DFT results

AuO [P21/c], (110) surface, 7.8 Å film | HSE06 | ionisation energy 7.11 eV
In3AlSbTe3 [Immm] | PET-MAD-S 1.6 (machine-learned potential) | heat of formation -0.29 eV per atom
Ti4AlCNO [Imm2] | HSEsol | near-Fermi-level density of states (DOS, window half-width ≈ 0.4 eV) 0.217 states/eV per atom
Sn2S3Te [P3m1], Se_S (site 3 of 6), 1 out of 18 | r2SCAN+D3(BJ) | lattice parameter a 3.762 Å | c-axis length 24.77 Å | mean distance between the dopant and its 3 nearest neighbours 2.713 Å | relative variation of the volume per atom 0.575 %
rhombohedral AlBiO3, Y_Bi, 1 out of 8 | AM05 | calculated largest gap near EF 2.998 eV | calculated energy gap between occupied and unoccupied states 2.998 eV
Ga2Al3N5 [C2/m], (001) surface, 9.2 Å film | HSEsol | calculated minimum direct band gap 3.311 eV; vs experiment: Ga2Al3N5 (alloy, P63mc): band gap = 5.0 eV (film, 10 K, band-edge photoluminescence peak)
Au4In3Sb [Pmm2] | r2SCAN | near-Fermi-level density of states (DOS, window half-width ≈ 0.4 eV) 0.333 states/eV per atom
WV2(10-10) surface [P63/mmc], film thickness 4.2 Å | HSE12 | near-Fermi-level density of states (DOS, window half-width ≈ 0.2 eV) 0.693 states/eV per atom
Sn2TiO4 [P42/mbc], Zr substituting for Sn, 1 in 8 | HSE06 | calculated energy gap between occupied and unoccupied states 1.149 eV | total magnetic moment per cell 2 μB | largest local spin magnetic moment μ_spin 0.379 μB
PtSSe [P-3m1], free-standing 2D crystal, layer count 2 | rev-vdW-DF2 | cleavage energy 0.42 J/m^2
chalcopyrite cadmium germanium arsenide [I-42d], Mo_Cd, 1 out of 8 | HSE06 | calculated largest gap near EF 0.388 eV | calculated energy gap between occupied and unoccupied states 0.388 eV; vs experiment: undoped CdGeAs2 (I-42d): band gap = 0.53 eV
TiInTlKCl6 [R3] | PBEsol | near-Fermi-level density of states (DOS, window half-width ≈ 0.4 eV) 0.408 states/eV per atom | spin polarization near EF 97.39 % | VRH shear modulus G 4.08 GPa | VRH-averaged elastic modulus E 11.31 GPa | max. Γ phonon freq. (computed cell) 274.6 cm^-1 | largest local spin magnetic moment μ_spin 0.827 μB
pentatantalum trisilicide [Fmmm], Co_Si (site 1 of 3), 1 out of 12 | r2SCAN+rVV10 (remark: doubtful: it includes the strain energy of another functional's geometry) | substitution energy 1.90 eV
Sn7CdO8 [Amm2] | rVV10 | incompressibility 37 GPa
NbTaHf2O8 [Cmm2], neutral V_O (site 3 of 4), pure-element reservoirs, 24-atom supercell | r2SCAN (remark: doubtful) | formation energy 6.30 eV
Nb2W4Mo3 [P-3m1] | PET-OMAD-S (machine-learned potential) (remark: without LO-TO splitting) | ω_max(Γ) 235 cm^-1
HgCdZn2Te2Se2 [C2] | SevenNet-0+D3(BJ) (machine-learned potential) | transverse elastic wave velocity in the polycrystal 1.373 km s⁻¹ | ΘD (elastic) 151.3 K
GaPt5As [P4/mmm] | HISS | near-Fermi-level density of states (DOS, window half-width ≈ 0.4 eV) 0.129 states/eV per atom
yttrium diselenide [P-1] | SevenNet-0+D3(BJ) (machine-learned potential) (remark: doubtful: it relaxed to a cell whose proportions differ from the given one's by over 8%) | VRH shear modulus G 16.51 GPa | VRH-averaged elastic modulus E 45.12 GPa | Poisson's ratio from the Hill-averaged bulk and shear moduli 0.366 | longitudinal sound speed in the polycrystalline material 3.857 km s⁻¹ | transverse elastic wave velocity in the polycrystal 1.772 km s⁻¹ | ΘD (elastic) 200.7 K
HfZr4CN4 [Imm2], (010) surface, 4.6 Å film | r2SCAN+SOC (remark: doubtful: it includes the strain energy of another functional's geometry) | surface energy per unit area 1.66 J/m^2
MgPbBr4 [P2/m], Sn substituting for Pb, 1 in 4 | rVV10 | substitution energy 0.33 eV
RbAu3Si [R3], As substituting for Si, 1 in 7 | r2SCAN | lattice parameter a 6.805 Å | c-axis length 8.819 Å | mean distance between the dopant and its 6 nearest neighbours 2.633 Å | relative variation of the volume per atom 0.596 %
SiS2 [P21/c], Ga substituting for Si, 1 in 12 | rVV10 | total magnetic moment per cell 0.905 μB | largest local spin magnetic moment μ_spin 0.100 μB
SnPt5 [C2/m], neutral B_i, 36-atom simulation cell | HSE03 | near-Fermi-level density of states (DOS, window half-width ≈ 0.4 eV) 0.543 states/eV per atom
lutetium dodecaboride(001) surface [Fm-3m], film thickness 11.1 Å | LDA | near-Fermi-level density of states (DOS, window half-width ≈ 0.2 eV) 0.174 states/eV per atom
Sn4NiMn [I422] | revTPSS | net magnetic moment μ 0.45 Bohr magnetons per atom
Ga5InTe3Se3 [Cm] | rVV10 | incompressibility 26 GPa
In4PAs2Sb [P1], neutral V_In (next to 2 As and 2 Sb), pure-element reservoirs, 32-atom supercell | HSE06 (remark: doubtful: it includes the strain energy of another functional's geometry) | formation energy 2.94 eV
Mo4C3(11-20) surface [R3m], film thickness 7.5 Å | SevenNet-0 (machine-learned potential) | surface energy per unit area 2.28 J/m^2
Al5Ag3 [P2/m], neutral V_Ag (next to 6 Ag and 6 Al), Ag-rich environment, 32 atoms per supercell | PET-OMAD-S (machine-learned potential) | formation energy 0.78 eV
MnYLaKO5 [Imm2] | HSE06 | largest local spin magnetic moment μ_spin 3.406 μB
LaPdGaAl2 [Imm2], (100) surface, 8.6 Å film | PBEsol | near-Fermi-level density of states (DOS, window half-width ≈ 0.2 eV) 0.674 states/eV per atom